PBEsol run on SiCN2 [Pmn21], +1% biaxial strain in the (001) plane finished: volume per atom = 9.0 Å^3/atom
r²SCAN+rVV10 run on BiTaLi2O6 [No. 146], biaxially strained by +1.5% in the (0001) plane finished: volume per atom = 11.1 Å^3/atom
r2SCAN run on Ag2Cu2Ni [No. 8] finished: volume per atom = 13.5 Å^3/atom
r2SCAN run on ZnCdMgSe3 [No. 8] finished: volume per atom = 25.8 Å^3/atom
r2SCAN run on NaMgSb [P4/nmm] finished: volume per atom = 27.4 Å^3/atom; vs lab value: volume = 27.57 Å³/atom (diffraction)
rVV10 run on ZrMoSe3Te [P3m1] finished: volume per atom = 24.6 Å^3/atom
rev-vdW-DF2 run on InCl [No. 63] finished: volume per atom = 29.1 Å^3/atom; vs lab value: InCl (P213): volume = 29.56 Å³/atom (diffraction)
PBEsol run on NbScO4 [No. 36] finished: volume per atom = 12.6 Å^3/atom